We ran LDA on a 2D form of CdCl2 (biaxial in-plane strain ε = -0.8%) and found that its ionization energy is 7.94 eV.

When orthorhombic IF3 (Cmc21) is calculated with rev-vdW-DF2, the volume is 17.7 Å³/atom.

When a 2D form of Ga4TeSeS2 is calculated with r2SCAN+D3(BJ) (remark: doubtful), the ionization energy is 5.51 eV.

When rhombohedral MgZnSn2O6 (R3) is calculated with PBEsol, the mean electron effective mass is 0.24 m_e.

We ran PBEsol on trigonal Ge3P4 (P31c) (remark: without LO-TO splitting) and found that its highest zone-center phonon frequency is 389 cm-1.

We ran PET-MAD-S 1.6 (machine-learned potential) on TiWO5 (Cc) (remark: without LO-TO splitting) and found that its highest zone-center phonon frequency is 978 cm-1.

When orthorhombic YGe3 (Cmcm) is calculated with r²SCAN, the longest distance from Ge to its first shell of neighbours is 3.017 Å.

When Hf3Si3N8 (R3) is calculated with AM05, the theoretical band gap is 2.69 eV.

When tetragonal Ag2MnGeSe4 (I-42m) is calculated with PBEsol (remark: not the ground state), the density is 6.628 g/cm³, the mean distance to the nearest neighbour is 2.560 Å, the lattice constant a is 7.273 Å, the lattice constant c is 6.243 Å and the mean distance from the Se site to its 2 nearest neighbours is 2.457 Å.

We ran PBE on D022 TaAl3 (I4/mmm) and found that its density of states within about 0.2 eV of the Fermi level is 0.155 states/eV per atom and its mean Fermi velocity is 3.495 10⁵ m/s.

We ran PBE on hexagonal CaNi4B (P6/mmm) and found that its net magnetic moment is 0.00 μB/atom.

We ran PET-MAD-S 1.6+D3(BJ) (machine-learned potential) on trigonal Ga4TeSe2S (P3m1) ((0001) in-plane biaxial strain of -4.5%) and found that its energy relative to the unstrained cell is 40.34 meV/atom and its mean in-plane stress, positive in tension is -6.187 GPa.

We ran HSE06 on cubic HfTe2 (Pa-3) and found that its theoretical band gap is 0.00 eV.

We ran PBE on tetragonal Pd5B (I4/mmm) (-1.2% strain applied along the [110] axis) and found that its volume is 14.2 Å³/atom.

We ran PBEsol on Mg4SSe3 (R3m) and found that its formation energy is -1.26 eV/atom.

We ran PET-MAD-S 1.6 (machine-learned potential) on Ti4Hf4CN7 (Amm2) (at 20 GPa) and found that its volume is 10.0 Å³/atom.

When rhombohedral Ge2C3 (R3m) ((0001) in-plane biaxial strain of -2%) is calculated with rVV10, the theoretical band gap is 0.00 eV.

When rhombohedral LiBiO3 (R-3) is calculated with r²SCAN, the lattice constant a is 5.457 Å, the lattice constant c is 14.46 Å, the density is 7.050 g/cm³ and the mean distance to the nearest neighbour is 2.089 Å.

When BaPbZr2O6 (P4/mmm) is calculated with PBEsol, the lattice constant a is 4.168 Å, the lattice constant c is 8.330 Å, the density is 7.149 g/cm³, the mean distance to the nearest neighbour is 2.251 Å, the shortest distance from O to its first shell of neighbours is 2.061 Å and the longest distance from O to its first shell of neighbours is 2.104 Å.

When trigonal Cd2Hg2S3Se (P3m1) is calculated with r²SCAN, the mean electron effective mass is 0.05 m_e.

We ran LDA on orthorhombic Ta3N5 (Imm2) ((001) in-plane biaxial strain of +1.5%) and found that its hole mass (harmonic mean over directions) is 1.176 m_e, its energy relative to the unstrained cell is 8.425 meV/atom and its mean in-plane stress, positive in tension is 8.066 GPa.

We ran SevenNet-l3i5 (machine-learned potential) on InGa2Sb3 (Cmc21) and found that its bulk modulus is 33 GPa.

When tetragonal CaSnZr2O6 (P4/mmm) is calculated with r²SCAN (remark: without LO-TO splitting), the highest zone-center phonon frequency is 793 cm-1.

We ran GFN1-xTB (tight binding) on Rh and found that its volume is 14.2 Å³/atom. Experiment gives Rh (Fm-3m) a volume of 13.75 Å³/atom (diffraction).

When orthorhombic Na2NiO2 (Immm) (+2% strain applied along the [100] axis) is calculated with r²SCAN, the theoretical band gap is 1.20 eV.

When 10H-ZnS (P63mc) is calculated with r²SCAN, the mean electron effective mass is 0.20 m_e. As measured, ZnS (phase not stated) has an electron mass of 0.28 m_e (at Γ).

When rhombohedral Ga2Al2P3As (R3m) is calculated with PBEsol, the theoretical smallest direct gap is 1.427 eV.

We ran PBE on monoclinic Ti4Nb2C3N3 (Pm) ((001)-plane biaxial strain: +1.6%, cell clamped out of plane) and found that its density of states within about 0.4 eV of the Fermi level is 0.347 states/eV per atom.

When orthorhombic LiCuS2 (Pnnm) ((010)-plane biaxial strain: -4.5%, cell clamped out of plane) is calculated with HSE06, the theoretical smallest direct gap is 1.656 eV.

We ran PET-OMAD-S+D3(BJ) (machine-learned potential) on Ga5P2As3 (R3m) (+0.75% uniaxial strain along [11-20]) and found that its energy relative to the unstrained cell is 0.348 meV/atom and its uniaxial stress, positive in tension is 0.750 GPa.

We ran PBE+D2 on hexagonal CoPd (P-6m2) and found that its volume is 12.8 Å³/atom.

When cubic Zn2AlSi (Fm-3m) (pressurized to 12 GPa) is calculated with PBEsol (remark: doubtful), the density of states within about 0.2 eV of the Fermi level is 0.410 states/eV per atom and the mean Fermi velocity is 10.64 10⁵ m/s.